| crystal | space group | case | functional | remark | cell volume per atom [Å3/atom] | experiment |
|---|---|---|---|---|---|---|
| TiCo5 | F-43m | - | EAM (force field) | - | 12.4 | - |
| triclinic C$_8$H$_9$NO | P-1, triclinic | - | r2SCAN+D3(BJ) | - | 8.8 | volume 9.31 Å³/atom (153 K, diffraction) |
| Cs2Sr2PAs | P4mm | - | LAK | - | 40.8 | - |
| Hf2ZrNbS8 | P3m1 | at 8 GPa | r2SCAN+D3(BJ) | - | 18.8 | - |
| MgSn3O4 | P4mm | - | r2SCAN+rVV10 | - | 17.3 | - |
| tetragonal LaPt$_3$B (lanthanum platinum boride) | P4mm, tetragonal | - | DFT (PBEsol) | - | 16.4 | - |
| tetragonal Ir-Cu-Al compound IrCu$_4$Al$_5$ | P4/mmm, tetragonal | - | DFT (r2SCAN) | - | 13.1 | - |
| MnPd | P4/mmm | - | OFR2 | not the ground state | 14.6 | volume 14.84 Å³/atom (diffraction) |